Computed values

Crystal & Space group & Case & Theory & Remark & Result & experimental value \\
\hline
triclinic Y$_{5}$LaSbAs$_{5}$ & P1, triclinic & - & MS-PBEl & - & DOS near E$_{F}$ (about ±0.4 eV) 0.120 states/eV per atom & - \\
SnSi3C2Ge2 & P3m1 & neutral Ge vacancy (site 2 of 2), 32-atom cell, from the pure elements & PBEsol & doubtful & energy of formation 1.09 eV & - \\
(101) tetragonal MgBa surface & P4/mmm, tetragonal & 12.1 Å film & HSE06 & - & DOS near E$_{F}$ (about ±0.2 eV) 0.842 states/eV per atom & - \\
(100) orthorhombic IrY$_{3}$ surface & Pnma, orthorhombic & 3.6 Å film & TM & - & calculated band gap E$_{g}$ 0.00 eV & bulk IrY3 (Pnma): band gap = 0 eV (metallic, no gap) \\
(100) tetragonal AlHf$_{2}$ surface & I4/mcm, tetragonal & 6.8 Å film & r2SCAN & - & average nearest-neighbor distance ⟨d$_{NN}$⟩ 2.726 angstrom; slab thickness d between the centres of the outermost atoms 4.601 angstrom; shortest nearest-neighbor distance 2.621 angstrom & - \\
monoclinic Ni$_{6}$PtCo$_{2}$Fe$_{3}$ & Pm, monoclinic & - & PBEsol & - & atomic volume 11.0 Å³/atom & - \\
cubic UGe$_{3}$ & Pm-3m, cubic & - & r2SCAN & - & atomic volume 18.3 Å³/atom & volume = 18.60 Å³/atom (diffraction) \\
Zr2Ti2CrN5 & R3m & neutral Zr-on-Cr antisite, 40-atom cell & r2SCAN+rVV10 & doubtful & net spin magnetic moment per cell 7.422 Bohr magnetons & - \\